{"compound": "M'-YTaO4(0 1 0)", "space_group": "P2/c, #13", "system": "t_film = 16.3 Å", "method": "DFT-PBEsol", "computed VBM–CBM gap [eV]": 4.1, "expt.": "YTaO4 (P2/c): optical gap = 5.1 eV (at an unstated temperature, from absorption and luminescence, on a powder)"}
{"compound": "indium gallium oxide (InGaO3)", "space_group": "R-3, #148", "system": "(0001) surface plane, t_film = 18.8 Å", "method": "HSE06@PBE", "computed VBM–CBM gap [eV]": 3.3, "expt.": "bulk InGaO3 (β-Ga2O3 type, C2/m): band gap = 3.3 eV (approximate)"}
{"compound": "NiCu intermetallic", "system": "slab model of the (100) surface, ~8 Å thick ({111} of the parent cubic lattice)", "method": "WC", "computed VBM–CBM gap [eV]": 0.0}
{"compound": "Sn2Pb5GeTe2Se6", "space_group": "Cm, #8", "method": "DFT-HSE06", "computed VBM–CBM gap [eV]": 1.2}
{"compound": "HfTiGe2O8", "space_group": "Immm, #71", "method": "WC", "computed VBM–CBM gap [eV]": 1.5}
{"compound": "B1 PbS(0 0 1)", "system": "t_film = 11.8 Å", "method": "HSE06@PBE", "computed VBM–CBM gap [eV]": 1.9, "expt.": "bulk PbS (Fm-3m): band gap = 0.42 eV (300 K)"}
{"compound": "calcium ruthenium oxide (CaRuO3)", "space_group": "I4/mcm, #140", "method": "DFT-PBEsol", "computed VBM–CBM gap [eV]": 0.0, "expt.": "CaRuO3 (Pnma): band gap = 0 eV (a metal, no gap)"}
{"compound": "FePt2Ni intermetallic", "space_group": "Pmm2, #25", "method": "DFT-PBEsol", "computed VBM–CBM gap [eV]": 0.0}
{"compound": "hafnium tungsten nitride (HfWN2)", "space_group": "P-6m2, #187", "system": "(11-20) surface plane, t_film = 5.9 Å", "method": "DFT-PBEsol", "computed VBM–CBM gap [eV]": 0.0}
{"compound": "TiBiAlRuO6", "space_group": "R3, #146", "method": "DFT-PBE", "computed VBM–CBM gap [eV]": 1.2}
{"compound": "hafnium zirconium oxide (HfZrO4)", "space_group": "Pmmn, #59", "system": "(1 0 0) surface plane, t_film = 7.2 Å", "method": "HSE06@PBE", "computed VBM–CBM gap [eV]": 5.4}
{"compound": "nadorite (PbSbO2Cl)", "system": "(1 0 0) surface plane, t_film = 5.7 Å", "method": "r2SCAN+rVV10", "computed VBM–CBM gap [eV]": 2.3}
{"compound": "ThCr2Si2-type BaRh2As2(1 0 1)", "space_group": "I4/mmm, #139", "system": "t_film = 7.7 Å", "method": "r2SCAN+rVV10", "computed VBM–CBM gap [eV]": 0.0}
{"compound": "C", "space_group": "Fd-3m, #227", "method": "DFT-r2SCAN", "computed VBM–CBM gap [eV]": 4.3, "expt.": "band gap = 5.47 eV (diamond II)"}
{"compound": "ZnGeN2(11-20)", "space_group": "R3m, #160", "system": "t_film = 9.6 Å", "method": "DFT-PBE", "computed VBM–CBM gap [eV]": 0.3, "expt.": "bulk ZnGeN2 (Pna21): band gap = 3.2 eV"}
{"compound": "Ti2NCl(10-10)", "space_group": "P-3m1, #164", "system": "t_film = 10.5 Å", "method": "DFT-PBE", "computed VBM–CBM gap [eV]": 0.0}
{"compound": "Cs5RbCl6", "space_group": "P-3m1", "method": "HSE06@PBE", "computed VBM–CBM gap [eV]": 6.3}
{"compound": "Hf3ZrSSe7", "space_group": "Cm, #8", "system": "nanosheet, layer count 1", "method": "HSE06@PBE", "computed VBM–CBM gap [eV]": 1.3}
{"compound": "Sb4SSe2Te3", "space_group": "Cm, #8", "system": "nanosheet, layer count 1", "method": "HSE06@PBE", "computed VBM–CBM gap [eV]": 1.0}
{"compound": "rutile MgF2", "space_group": "P4_2/mnm, #136", "method": "HSE06@PBE", "computed VBM–CBM gap [eV]": 9.1, "expt.": "band gap = 12.2 eV"}
{"compound": "CrB-type ZrPt(0 0 1)", "system": "t_film = 10.7 Å", "method": "DFT-PBEsol", "computed VBM–CBM gap [eV]": 0.0, "expt.": "bulk ZrPt (Cmcm): band gap = 0 eV (a metal, no gap)"}
{"compound": "barium hafnium lead oxide (Ba2HfPbO6)", "space_group": "P4/mmm, #123", "method": "HSE06@PBE", "computed VBM–CBM gap [eV]": 3.0}
{"compound": "Cs3RbAs4O8", "space_group": "Pm, #6", "method": "HSE06@PBE", "computed VBM–CBM gap [eV]": 5.2}
{"compound": "Y4PS3", "space_group": "Pm-3m", "method": "AM05", "computed VBM–CBM gap [eV]": 0.0}
{"compound": "magnesium zinc selenide (MgZnSe2)", "space_group": "R3m, #160", "system": "(11-20) surface plane, t_film = 6.1 Å", "method": "HSE06@PBE", "computed VBM–CBM gap [eV]": 3.3}
{"compound": "tantalum oxide (Ta2O5)", "space_group": "Cmmm, #65", "method": "DFT-PBEsol", "computed VBM–CBM gap [eV]": 2.1, "expt.": "Ta2O5 (phase not stated): band gap = 4.0 eV (approximate)"}
{"compound": "aluminum gallium oxide (Al3GaO6)", "space_group": "Cm, #8", "method": "DFT-r2SCAN", "computed VBM–CBM gap [eV]": 4.4, "expt.": "Al3GaO6 (alloy, R-3c): band gap = 7.88 eV (film, XPS energy-loss onset)"}
{"compound": "GaBP2(11-20)", "space_group": "P3m1, #156", "system": "t_film = 7.0 Å", "method": "PBE+D4", "computed VBM–CBM gap [eV]": 1.0}
{"compound": "aluminum arsenide (AlAs)", "system": "(1 1 0) surface plane, t_film = 12.2 Å", "method": "PBE+D3(BJ)", "computed VBM–CBM gap [eV]": 1.0, "expt.": "bulk AlAs (F-43m): band gap = 2.17 eV (298 K)"}
{"compound": "ilmenite-type NaNbO3", "space_group": "R-3", "system": "(10-11) surface, 13.4 Å film", "method": "HSE06+D3(BJ)", "computed VBM–CBM gap [eV]": 5.3, "expt.": "bulk NaNbO3 (Pbcm): band gap = 3.4 eV (approximate typical value)"}
{"compound": "La3LuO6", "space_group": "Cm", "method": "LAK", "computed VBM–CBM gap [eV]": 4.4}
{"compound": "Zn4SO3", "space_group": "P3m1", "method": "DFT-PBE", "computed VBM–CBM gap [eV]": 0.0}